B2 MgAu; PET-MAD-S 1.6 (machine-learned potential); modulus of rigidity (Hill average) 29.06 GPa; Hill-averaged Young's modulus 77.34 GPa; elastic constant C11 92.19 GPa; elastic constant C12 68.05 GPa; elastic constant C44 51.61 GPa; Poisson's ratio (Voigt–Reuss–Hill average) 0.331
tetragonal CaH₂GeO₄ (space group I4̄2d, No. 122), at 9 GPa; HSE06@PBE; calculated band-gap energy 6.56 eV
orthorhombic Ti₂NbVO₈ (space group Cmm2, No. 35); RPBE; total magnetic moment per atom 0.17 μB per atom
monoclinic LiNbO₃ (space group C2/m, No. 12); PBEsol; cell length a 5.021 Å; lattice constant b 9.616 Å; cell parameter along the c axis 5.037 Å; ρ_calc 4.127 g/cm³; average distance from each atom to its closest neighbor 1.969 Å; angle β between the conventional lattice vectors a and c 102.0 ° [experiment: LiNbO3 (R3c): density = 4.644 g/cm³ (single crystal, congruent composition)]
rhombohedral TlGaSeTe (space group R3m, No. 160); r2SCAN+D4 (remark: doubtful: it includes the strain energy of another functional's geometry); formation energy per atom -0.29 eV/atom
orthorhombic Ba₂SiO₄; PBEsol; cell length a 7.488 Å; lattice constant b 5.768 Å; cell parameter along the c axis 10.22 Å; ρ_calc 5.519 g/cm³; average distance from each atom to its closest neighbor 1.930 Å; min. Ba–1NN distance 2.622 Å [experiment: a = 7.507, b = 5.811, c = 10.22 Å (powder XRD, on the paper's own axes), density = 5.4 g/cm³]
trigonal Al₃As₂Sb (space group P3m1, No. 156), +1.5% biaxial strain in the (10-10) plane, other dimensions held; PBEsol; electron band mass 0.09 m_0
orthorhombic GeSi₂O₆ (space group C222, No. 21); PBEsol (remark: doubtful: the differences between the cells may be largely numerical noise or rounding); electron band mass 0.54 m_0